Calculated properties

Within DFT (r2SCAN), VMoWSi₃C₆ in P3m1, No. 156 (superlattice, 2/2 stacking) is found to have a cell volume per atom of 11 Å³/atom. Within PET-OMat-S (machine-learned potential), hafnium iridium nickel silicide (HfIrNiSi₃) in R3m, No. 160 is found to have a cell volume per atom of 16 Å³/atom. sodium strontium antimonide (NaSrSb) in F-43m, No. 216 was studied in PET-MAD-S 1.6 (machine-learned potential), where its cell volume per atom equals 37 Å³/atom. ordered HfZrCSe₀.₅S₀.₅ in P3m1, No. 156 (superlattice, 2/2 stacking) was studied in DFT-PBEsol, where its cell volume per atom equals 15 Å³/atom. ordered Nb₂Co₂In₀.₅Ga₀.₅ in Pmc2₁, No. 26 (superlattice, 2/2 stacking) was studied in DFT (r2SCAN), where its cell volume per atom equals 15 Å³/atom. Within DFT (LDA), InSH in Pm, No. 6 is found to have a cell volume per atom of 20 Å³/atom. In2Au4BiSb in Amm2 (1 + 1 superlattice) was studied in PET-OMAD-S (machine-learned potential), where its cell volume per atom equals 22 Å³/atom. Within DFT-PBEsol, TiP-type MoC is found to have a cell volume per atom of 10 Å³/atom. Within PET-OMat-S (machine-learned potential), CsNaZn2As2 in P4mm is found to have a cell volume per atom of 27 Å³/atom. Within PET-MAD-S 1.6 (machine-learned potential), cubic ZrN is found to have a cell volume per atom of 12 Å³/atom. Experimentally, ZrN (Fm-3m) has a volume of 11.99 Å³/atom (diffraction). the Mn-Pd-Pt-Ni compound MnPd₂Pt₂Ni₃ in I4mm, No. 107 (superlattice, 1/1 stacking) was studied in DFT-PBEsol, where its cell volume per atom equals 13 Å³/atom. Within DFT-PBEsol, B2 NiMn in Pm-3m, No. 221 is found to have a cell volume per atom of 12 Å³/atom. Experimentally, it has a volume of 13.23 Å³/atom (diffraction). ordered NaSr₀.₅Ca₀.₅Sb in P-4m2, No. 115 (superlattice, 2/2 stacking) was studied in hybrid DFT (HSE06), where its cell volume per atom equals 35 Å³/atom. Within PET-OMat-S (machine-learned potential), Ti2SeS in P-6m2 (3 + 3 superlattice) is found to have a cell volume per atom of 16 Å³/atom. Within rev-vdW-DF2, TiBrClI₂ in Cmmm, No. 65 (superlattice, 2/2 stacking) is found to have a cell volume per atom of 31 Å³/atom. Within DFT (r2SCAN), MgYCuP2 in P3m1 is found to have a cell volume per atom of 19 Å³/atom.